Compound; Symmetry; Theory; Volume [Å³/atom]; measured
CsAu; Fm-3m; DFT-r2SCAN; 48.0; CsAu (Pm-3m): volume = 38.71 Å³/atom (diffraction)
VY5B6C3; P3m1, No. 156; DFT-r2SCAN; 12.7; -